## anatase-type zirconia
SCAN results
remark: doubtful: it includes the strain energy of another functional's geometry
energy of formation: -3.79 eV/atom
lab value: ZrO2 (P21/c): formation enthalpy -1097 kJ/mol (298 K, NIST-JANAF thermochemical tables)

## rhombohedral Cd1 O8 Sc4 Zn1 (space group R3m, rhombohedral)
MACE-MPA-0 (machine-learned potential) results
energy of formation: -2.93 eV/atom

## In4GaAs2Sb3 (space group R3m)
revPBE+D3(BJ) results
remark: doubtful: it includes the strain energy of another functional's geometry
energy of formation: -0.02 eV/atom

## WMoS2Se2 (space group Cm)
MACE-MPA-0+D3(BJ) (machine-learned potential) results
energy of formation: -0.80 eV/atom

## pyrite-type zinc diselenide
GGA-PBE results
energy of formation: -0.33 eV/atom

## Ti2SiGe (space group P-6m2)
GGA-PBEsol results
energy of formation: -0.44 eV/atom

## orthorhombic C2 N4 Nb1 Ta4 W1 (space group Imm2, orthorhombic)
PET-OMAD-S (machine-learned potential) results
energy of formation: -0.91 eV/atom

## triclinic As2 Ga7 P2 Sb3 (space group P1, triclinic)
GGA-PBE results
energy of formation: -0.26 eV/atom